Simulation summary

CrB-type niobium monoboride by PBEsol → atomic volume 11 Å³/atom [experiment: volume 11.39 Å³/atom (diffraction)]